DFT results

Task: estimate the r2SCAN result for Sr-122 (SrFe2As2) [I4/mmm, #139].
Answer: maximum atomic magnetic moment μ_max 2.86 μ_B, saturation magnetisation μ_0M_s 0.00 T, abs(P(E_F)) 0.00 % and energy by which FM order is favored over the best competing order -226 meV per magnetic atom
Experiment gives it an ordered moment of 0.94 μB (for Fe).

Q: What does Meep, on r²SCAN give for Ni2B [I4/mcm]?
A: The wire-grid PER at 365 nm is 23.7 dB and the transmittance of the wire-grid polariser at a wavelength of 365 nm is 65 %.

Task: estimate the r²SCAN+rVV10 result for Ba3Au2O [Cmcm].
Answer: minimum plasma energy over polarizations 1.24 eV, second-highest principal plasma energy divided by the highest 0.93, flat-surface absorptance averaged over the solar spectrum 56 %, luminous transmittance in daylight (10 nm film) 79 %, localised surface plasmon Q factor (−ε_1/ε_2) for 633 nm light 0.58 and reflectivity R(λ = 633 nm) 36 %

Q: What does r2SCAN give for the (121) surface of Er3Ag2Ga9 [Immm]?
A: The workfunction is 4.3 eV.

Task: estimate the phonons at Γ and the response to a field (r²SCAN+rVV10) result for Hg3BeTe4 [I-42m, #121] (temperature: 600, bands: hse06, carriers: holes, doping: 19).
Answer: AMSET input static dielectric constant ε_0 19.2 and effective polar-mode energy E_po 12 meV

Task: estimate the G₀W₀@r²SCAN result for Cs2TlMgBr6 [Fm-3m, #225].
Answer: quasiparticle band narrowing at the Fermi energy (G₀W₀ on top of r²SCAN) -16 %, occupied band width W_occ (G0W0 starting from r²SCAN) 5.17 eV and Z(E_F) from r2SCAN-based G0W0 0.546

Task: estimate the r2SCAN result for the (10-11) surface of Ni2Ga [P63/mmc] (no spin).
Answer: surface energy per unit area 2.0 J/m^2

Q: What does r²SCAN, with independent particles give for Mn6Si2B [P-62m, #189]?
A: The imaginary refractive index k of the film at 248 nm is 1.76 and the film n at 248 nm is 2.15.

Task: estimate the HSE06 result for alpha-Ga4GeO8.
Answer: calculated smallest direct band-gap energy E_g,dir 4.27 eV

Task: estimate the HSE06 result for CdZn4Se5 [I-4m2, #119].
Answer: magnetic moment per atom 0.0 μB per atom

Q: What does HSE06, on the structure from r²SCANh give for indium phosphide (InP)?
A: The ε_∞ (HSE06) is 9.10.
When it is measured, the electronic permittivity is 9.61 (cubic).

Task: estimate the HSE06+D3 result for aluminum selenide (Al2Se3) [R-3m, #166].
Answer: V/N 20 Å³/atom
When Al2Se3 (Cc) is measured, the volume is 24.63 Å³/atom (diffraction).